First-principles data

[HSE03] monoclinic PdPt3Te4 (space group C2/m, No. 12): computed bandgap energy = 0.00 eV
[HSE06] tetragonal Y3Rh2In (space group P4/mmm, No. 123): computed bandgap energy = 0.00 eV
[HISS] tetragonal ordered Sn0.2Si0.8 (space group I-4m2, No. 119), on the lattice of GeSi4: computed bandgap energy = 0.74 eV
[LDA] MoGeSi (space group Cmmm): computed bandgap energy = 0.00 eV
[PBEsol] trigonal CsAu3S2 (space group P-3m1, No. 164) (remark: doubtful: two programs disagree under PBEsol): computed bandgap energy = 1.73 eV
[PBEsol] Cu2HgSiSSe3 (space group Cm) (remark: doubtful: the gap is so narrow that the bands may be crossed or inverted): computed bandgap energy = 0.12 eV
[rMGGAC] rhombohedral CsAcTeSe (space group R3m, No. 160), +0.5% uniaxial strain along [11-20]: computed bandgap energy = 2.73 eV
[LDA] L12 PtAu3 (space group Pm-3m, No. 221): computed bandgap energy = 0.00 eV
[HSE06] rucklidgeite (PbBi2Te4) (space group R-3m, No. 166): computed bandgap energy = 0.99 eV; vs measured: band gap = 0.23 eV (an indirect gap, at 17 K, by angle-resolved photoemission, on a single crystal)
[HSE06] CuSn2GaO4 (space group C2/m), +3% uniaxial strain along [001]: computed bandgap energy = 2.10 eV
[LC-ωPBE] Cd4ZnSe5 (space group I-4m2): computed bandgap energy = 6.24 eV
[HSE06] monoclinic Sr2SnSiGe (space group Pm, No. 6): computed bandgap energy = 0.00 eV